First-principles data

Hf3Sb (Pm-3n) was studied in DFT-PBE, where its ΔEf equals -0.24 eV per atom.

bismuth iridium fluoride (BiIrF₆) (R-3m) was studied in DFT-r2SCAN, where its ΔEf equals -1.96 eV per atom.

yttrium copper manganese oxide (YCu₄Mn₃O₁₂) (Im-3) was studied in DFT-r2SCAN, where its ΔEf equals -1.55 eV per atom.

Within DFT-r2SCAN, Rb2Ca2O3(O2)5 (Pm) is found to have a ΔEf of -1.06 eV per atom.

Within r2SCAN+rVV10, rubidium potassium iodide (Rb₃K₂I₅) (C2/m) is found to have a ΔEf of -1.65 eV per atom.

CdGaSiN₃ (Cc) was studied in HSEsol, where its ΔEf equals -0.69 eV per atom.

SrBe₂(PO₄)₂ (P-3) was studied in DFT-r2SCAN, where its ΔEf equals -2.92 eV per atom.

ZrZnBi intermetallic (P4/nmm) was studied in DFT-r2SCAN, where its ΔEf equals -0.11 eV per atom.

scandium uranium hafnium nitride (Sc₂UHfN₄) (I4/mmm) was studied in DFT-r2SCAN, where its ΔEf equals -1.93 eV per atom.

SnVO3 (P4mm) was studied in r2SCAN+rVV10, where its ΔEf equals -2.14 eV per atom.

Within r2SCAN+rVV10, rock-salt ScSb (Fm-3m) is found to have a ΔEf of -1.12 eV per atom. Experiment gives it a formation enthalpy of -224 kJ/mol (298 K, direct synthesis calorimetry).

AgSO4 (Ibam) was studied in DFT-HSE06, where its ΔEf equals -0.91 eV per atom.

Within DFT-r2SCAN, rubidium silver oxide (Rb₃AgO₂) (C2/c) is found to have a ΔEf of -0.99 eV per atom.

Within DFT-r2SCAN, molybdenum phosphide (Mo₂P₃) (Cmc2₁) is found to have a ΔEf of -0.53 eV per atom.

radium dysprosium oxide (Ra₃Dy₄O₉) (R-3c) (NM calculation) was studied in DFT-r2SCAN, where its ΔEf equals -3.44 eV per atom.

sodium vanadium fluoride (NaV₂F₆) (P-31m) was studied in r2SCAN+rVV10, where its ΔEf equals -3.19 eV per atom.

CrO2 (P41212) was studied in r2SCAN+U, where its ΔEf equals -1.80 eV per atom. Experiment gives CrO2 (P42/mnm) a formation enthalpy of -596.2 kJ/mol, or -2.0598 eV/atom (298 K).

Within DFT-r2SCAN, platinum scandium fluoride (PtScF₆) (P-1) is found to have a ΔEf of -2.74 eV per atom.

magnesium nickel silicide (Mg₂NiSi) (P6₃/mmc) was studied in DFT-PBE, where its ΔEf equals -0.18 eV per atom.

Within r2SCAN+rVV10, HfSe₂S (Pnma) is found to have a ΔEf of -1.27 eV per atom.

Within r2SCAN+rVV10, CsOH (P4mm) is found to have a ΔEf of -1.42 eV per atom. In experiments on CsOH (Cmcm), the formation enthalpy is -417 kJ/mol, or -1.44 eV/atom (298 K).

calcium-intercalated graphite (CaC₆) was studied in DFT-r2SCAN, where its ΔEf equals -0.06 eV per atom.

chromium manganese arsenide (Cr₅MnAs₂) (P-4m2) was studied in DFT-PBE, where its ΔEf equals -0.04 eV per atom.

Within DFT-PBE, Cs₂SiAs₂ (Ibam) is found to have a ΔEf of -0.48 eV per atom.

Sr2Co2O5 (Ima2) was studied in r2SCAN+U+rVV10, where its ΔEf equals -2.08 eV per atom.

Within DFT-PBE, rubidium zinc arsenide (RbZn₄As₃) (P4/mmm) is found to have a ΔEf of -0.30 eV per atom.

Within DFT-PBE, potassium osmium fluoride (KOsF₆) (R-3) is found to have a ΔEf of -2.18 eV per atom.

Within DFT-r2SCAN, LaCuSn₂ intermetallic (Cmcm) is found to have a ΔEf of -0.60 eV per atom.

Within r2SCAN+U, barium nickel oxide (BaNiO₂) (Ima2) is found to have a ΔEf of -1.85 eV per atom.

Within DFT-PBE, scandium vanadium silicide (ScV₂Si₂) (I4/mmm) is found to have a ΔEf of -0.59 eV per atom.

Sr₄Au₉In₁₃ intermetallic (P-6m2) was studied in DFT-r2SCAN, where its ΔEf equals -0.56 eV per atom.

BeAlON (Pca21) was studied in DFT-r2SCAN, where its ΔEf equals -2.20 eV per atom.